DFT results

Within optB88-vdW, In3Al9S14 (No. 6) is found to have an average DOS within approximately ±0.4 eV of the Fermi level of 0.157 states/eV per atom.
SnNi3 (No. 59) was studied in PBE (remark: doubtful), where its average DOS within approximately ±0.2 eV of the Fermi level equals 0.680 states/eV per atom.
Within PBE, the (111) surface of fluorite-type PtAl2 (Fm-3m) (13.6 Å film) is found to have an average DOS within approximately ±0.2 eV of the Fermi level of 0.458 states/eV per atom.
Within HSE06, a sheet of LaOI (No. 129) (2-layer stack) is found to have a calculated minimum direct band gap of 4.669 eV. In the lab, bulk LaOI (P4/nmm) shows an optical gap of 4.82 eV (powder, diffuse reflectance edge).
A neutral molybdenum vacancy in 3R-MoSe2 (supercell size: 36 atoms, chemical potential limit: Se-rich) was studied in r2SCAN+rVV10 (remark: doubtful: it includes the strain energy of another functional's geometry), where its defect formation enthalpy ΔHf equals 3.75 eV.
A sheet of NbS2 (R-3m) (4 layers) was studied in LDA, where its cleavage energy equals 0.25 J/m2.
Within PBE, a neutral ruthenium vacancy (site 2 of 2) in Ru4Ge3C (No. 146) (32-atom supercell) is found to have a greatest distance moved by any host atom of 0.420 Å.
Within LDA, HgAg2SiTe4 (No. 121) (remark: without LO-TO splitting) is found to have a highest-frequency Γ mode without LO–TO splitting of 344 cm-1.